compound & space group & system & experiment & functional & remark & result \\
\hline
silver gallium ditelluride & #122 & - & - & LAK & - & hole mass (harmonic mean over directions) 0.191 m_e \\
Cu$_3$Al$_2$RhO$_6$ & #12 & - & - & DFT-PBEsol & doubtful & hole mass (harmonic mean over directions) 0.993 m_e \\
ilmenite-type magnesium metagermanate & #148 & pressure: 4 GPa & - & GLLB-SC & - & hole mass (harmonic mean over directions) 2.477 m_e \\
zinc blende indium(III) phosphide & - & -2.4% uniaxial deformation along [110] & unstrained InP (sphalerite, F-43m): hole mass 0.4 m_e & TPSS & - & hole mass (harmonic mean over directions) 0.118 m_e \\
T2-MgAl$_2$C$_2$ & - & +1% uniaxial deformation along [11$\bar{2}$0] & - & DFT-PBE & doubtful & hole mass (harmonic mean over directions) 0.616 m_e \\
tetragonal rutile stannic oxide & - & - & shear modulus 101.8 GPa (cassiterite (rutile structure), 298 K, isotropic average), Young's modulus 263 GPa (298 K), C11 261.7 GPa (cassiterite (rutile structure), 298 K), C12 177 GPa (single crystal, ultrasonic pulse superposition) & DFT-PBEsol & - & hole mass (harmonic mean over directions) 1.415 m_e; shear modulus (Hill average) 86.83 GPa; Young's modulus (Hill average) 226.1 GPa; elastic constant C11 226.8 GPa; elastic constant C12 162.2 GPa \\
cubic aluminium phosphide & - & -2% uniaxial deformation along [001] & - & GLLB-SC & - & hole mass (harmonic mean over directions) 0.390 m_e \\
ZrSiC2 & P3m1 & - & - & DFT-PBEsol & - & hole mass (harmonic mean over directions) 0.347 m_e; shear modulus (Hill average) 52.03 GPa; Young's modulus (Hill average) 141.2 GPa; elastic constant C11 270.3 GPa; elastic constant C12 93.85 GPa \\
cubic perovskite caesium cadmium bromide & - & - & - & PBE+D3(BJ)+SOC & - & hole mass (harmonic mean over directions) 0.690 m_e \\
tetragonal platinum monosulfide & - & uniaxially strained by -2.25% along [001], zero transverse strain & - & DFT (LDA) & doubtful & hole mass (harmonic mean over directions) 0.294 m_e \\
B3 beryllium selenide & - & -1.5% (001) biaxial strain & - & DFT-PBE & - & hole mass (harmonic mean over directions) 0.354 m_e \\
Sr$_2$ZnN$_2$ & #139 & +2.25% (001) biaxial strain & - & vdW-DF-C09 & doubtful & hole mass (harmonic mean over directions) 0.760 m_e \\